DFT results

SevenNet-0 (machine-learned potential) gives MgIn2Se2Te2 (C2) (-3.6% biaxial strain in the (001) plane, other dimensions held) a strain energy Es of 19.02 meV per atom and an avg. in-plane stress (+ = tension) of -2.804 GPa.
PBEsol gives ordered Mg0.5Cd0.25Zn0.25Te (No. 121) (-1% isotropic strain within the (001) plane) a volume per atom of 32 Å^3/atom.
BLYP predicts that a free-standing 2D crystal of AlOCl (at the lattice parameters of VOCl) has an ionization potential of 7.9 eV.
r2SCAN gives Cd3Hg2ZnTe6 (No. 8) (+1.5% isotropic strain within the (001) plane) a strain energy Es of 3.119 meV per atom and an avg. in-plane stress (+ = tension) of 1.040 GPa.
When unstrained Bi2O3 (Pccn) is measured, the volume is 17.62 Å³/atom (293 K, diffraction). PBEsol gives epsilon-Bi2O3 (-1% strain applied along the [100] axis) a volume per atom of 17 Å^3/atom.
r2SCAN predicts that Fe2Co3PtNi2 (Cmmm) has a volume per atom of 12 Å^3/atom.
HSE06 gives CsCl-type RhMn a magnetic moment of 2.2 μB/atom.
As measured, C52H32N6 (P-1) has a = 8.654, b = 8.868, c = 14.316 Å (single crystal, 295 K, single-crystal X-ray diffraction, on the paper's own axes). rVV10 gives C52H32N6 (No. 2) (at 1 GPa) a unit cell dimension b of 8.455 Å, a ρ of 1.437 g cm⁻³, a mean nearest-neighbour distance of 1.170 Å, a distance from nitrogen to the closest atom in its first coordination shell of 1.333 Å and a distance from nitrogen to the furthest atom in its first coordination sphere of 1.428 Å.
PBEsol predicts that Rb3CrO4 (I-42m) (on the lattice of K3CrO4) has a reflectance (589 nm) of 10.49 %, a refractive index at 589 nm of 1.957, an extinction coefficient at 589 nm of 0.036, a refractive index at 193 nm of 2.000 and an extinction coefficient at 193 nm of 1.123.
PBEsol predicts that AgTlO2 (No. 166) (+3.6% isotropic strain within the (11-20) plane) has a volume per atom of 17 Å^3/atom.
r2SCAN predicts that HfCr2C2 (R-3m) (on the lattice of HfW2C2) has a magnetic moment of 1.0 μB/atom.
PET-OMat-S (machine-learned potential) gives DyRuNi (No. 74) (-2.4% isotropic strain within the (100) plane) a volume per atom of 16 Å^3/atom.